Calculated properties

HSE06 gives Na$_{2}$CoAuH$_{6}$ (P$\bar{3}$m1, trigonal) a calculated least direct gap of 2.32 eV, a calculated band gap with spin-orbit coupling of 1.82 eV and a calculated least direct gap with spin-orbit coupling of 2.22 eV.
HSE06 gives Rb$_{2}$CoTe$_{2}$ (Ibam, orthorhombic) a calculated least direct gap of 2.82 eV and a calculated band gap with spin-orbit coupling of 2.80 eV.
HSE06 gives Cs4CoO4 (I-42m) a calculated least direct gap of 3.31 eV.
r2SCAN gives Lu2MoO6 (C2/c) a calculated least direct gap of 2.05 eV.
In experiments on GaTe (P63/mmc), the smallest direct gap is 1.45 eV (film, optical transmission). In experiments on GaTe (layered, C2/m), the band gap is 1.66 eV (300 K). HSE06 predicts that GaTe (C2/m, monoclinic) has a calculated least direct gap of 1.36 eV, a calculated band gap with spin-orbit coupling of 0.43 eV and a calculated least direct gap with spin-orbit coupling of 1.28 eV.
HSE06 predicts that TcCl$_{2}$F$_{2}$ (Immm, orthorhombic) has a calculated least direct gap of 2.54 eV.
r²SCAN+rVV10 predicts that K4Cu2SbAs (Amm2) has a calculated least direct gap of 1.37 eV and a calculated band gap with spin-orbit coupling of 1.27 eV.
HSE06 gives CdFeNpO$_{6}$ (P4$_{2}$nm, tetragonal) a calculated least direct gap of 2.41 eV and a calculated band gap with spin-orbit coupling of 2.18 eV.